## HfZrSi2 (Pmc21), -0.8% biaxial strain in the (010) plane
PBE results
a: 3.767 Å
b: 5.308 Å
lattice parameter c: 6.906 Å
crystallographic density D$_x$: 7.838 g/cc
mean nearest-neighbour distance: 2.586 Å
shortest Hf–neighbor distance in the first coordination shell: 2.711 Å

## PbMg (Pmma, #51), -1% uniaxial strain along [010]
PBEsol results
volume per atom: 25.2 A^3/atom

## ordered Cd$_{0.25}$Zn$_{0.75}$Te (P3m1, #156), +1% uniaxial strain along [0001]
SevenNet-l3i5 (machine-learned potential) results
volume per atom: 31.5 A^3/atom

## monoclinic ZrO$_2$, -1.5% biaxial strain in the (001) plane
PBEsol results
volume per atom: 11.5 A^3/atom
measured: unstrained ZrO2 (P21/c): volume = 11.72 Å³/atom (diffraction)

## CuCd4As3 (P-6m2), at 2 GPa
SCAN results
DOS within ~0.2 eV of E$_F$: 0.304 states/eV per atom

## Ga4P3As (I-42m)
r2SCAN results
ΔE$_f$: -0.50 eV atom⁻¹

## BiMoBr (P$\bar{6}$m2, #187)
revPBE results
DOS within ~0.2 eV of E$_F$: 1.090 states/eV per atom

## WC-type NbN, at 5 GPa
PBEsol results
DOS within ~0.2 eV of E$_F$: 0.117 states/eV per atom